RbTbSe2 (R-3m): theory against experiment

### Lattice constant a
| source | value | notes |
|---|---|---|
| DFT-PBEsol | 4.183 Å | calculated |
| revPBE | 4.304 Å | calculated |
| DFT-r2SCAN | 4.234 Å | calculated |
| HSE06+D3 | 4.156 Å | calculated |
| optB88-vdW | 4.23 Å | calculated |
| vdW-DF2 | 4.351 Å | calculated |
| PBE0 | 4.234 Å | calculated |
| DFT-PBE | 4.259 Å | calculated |
| BEEF-vdW | 4.28 Å | calculated |
| r2SCAN+D3 | 4.208 Å | calculated |
| DFT-HSE06 | 4.24 Å | calculated |
| rVV10 | 4.267 Å | calculated |
| DFT (LDA) | 4.132 Å | calculated |
| optB86b-vdW | 4.208 Å | calculated |
| expt. | 4.22 Å | 153 K, diffraction |

### Volume
| source | value | notes |
|---|---|---|
| r2SCAN+D3 | 30.26 Å³/atom | calculated |
| revPBE | 32.53 Å³/atom | calculated |
| PBE+D3 | 30.08 Å³/atom | calculated |
| DFT-PBE | 31.4 Å³/atom | calculated |
| BLYP | 33.07 Å³/atom | calculated |
| RPBE | 32.9 Å³/atom | calculated |
| AM05 | 30.32 Å³/atom | calculated |
| rVV10 | 31.3 Å³/atom | calculated |
| DFT-r2SCAN | 30.86 Å³/atom | calculated |
| optB86b-vdW | 30.31 Å³/atom | calculated |
| DFT-HSE06 | 30.95 Å³/atom | calculated |
| PBE0 | 30.86 Å³/atom | calculated |
| optB88-vdW | 30.68 Å³/atom | calculated |
| DFT-PBEsol | 29.78 Å³/atom | calculated |
| expt. | 30.37 Å³/atom | 153 K, diffraction |

### Lattice constant c
| source | value | notes |
|---|---|---|
| r2SCANh | 23.83 Å | calculated |
| vdW-DF-cx | 23.7 Å | calculated |
| optB88-vdW | 23.76 Å | calculated |
| RPBE | 24.43 Å | calculated |
| r2SCAN0 | 23.81 Å | calculated |
| r2SCAN+rVV10 | 23.69 Å | calculated |
| DFT-PBE | 23.99 Å | calculated |
| PBE0 | 23.85 Å | calculated |
| BLYP | 24.32 Å | calculated |
| vdW-DF2 | 24.2 Å | calculated |
| DFT-r2SCAN | 23.85 Å | calculated |
| DFT-PBEsol | 23.58 Å | calculated |
| DFT (LDA) | 23.21 Å | calculated |
| DFT-HSE06 | 23.85 Å | calculated |
| expt. | 23.631 Å | 153 K, diffraction |